{"compound": "trigonal KLiBe₂As₂", "space_group": "P3̄m1, trigonal", "method": "r2SCAN", "average volume per atom [Å³ per atom]": 18.9}
{"compound": "AcRhPbO", "space_group": "P4/nmm", "method": "r2SCAN", "average volume per atom [Å³ per atom]": 22.3}
{"compound": "ZrSe2Cl12", "space_group": "Fdd2", "expt.": "volume = 27.26 Å³/atom (diffraction)", "method": "r2SCAN+rVV10", "average volume per atom [Å³ per atom]": 26.4}
{"compound": "FeCu2Zn", "space_group": "P4mm", "method": "r2SCAN", "average volume per atom [Å³ per atom]": 12.1}
{"compound": "orthorhombic La₄SbP₂", "space_group": "Cmcm, orthorhombic", "method": "r2SCAN+rVV10", "average volume per atom [Å³ per atom]": 31.1}
{"compound": "HfCuGe", "space_group": "I4/mmm", "method": "r2SCAN", "average volume per atom [Å³ per atom]": 15.9}
{"compound": "hexagonal Na₆SbP", "space_group": "P6̄m2, hexagonal", "method": "r2SCAN+rVV10", "average volume per atom [Å³ per atom]": 25.9}
{"compound": "Mg2Ir2Zn3", "space_group": "C2/m", "method": "r2SCAN", "average volume per atom [Å³ per atom]": 14.7}
{"compound": "tetragonal Co₂RuIr", "space_group": "I4̄m2, tetragonal", "method": "r2SCAN", "average volume per atom [Å³ per atom]": 12.5}
{"compound": "monoclinic Cs₂RbInCl₄", "space_group": "P2/m, monoclinic", "method": "r2SCAN+rVV10", "average volume per atom [Å³ per atom]": 37.1}
{"compound": "triclinic Ti₂Se₉", "space_group": "P1̄, triclinic", "method": "r2SCAN+rVV10", "average volume per atom [Å³ per atom]": 25.7}
{"compound": "tetragonal Li₂HgSiO₄", "space_group": "I4̄2m, tetragonal", "method": "r2SCAN", "average volume per atom [Å³ per atom]": 11.1}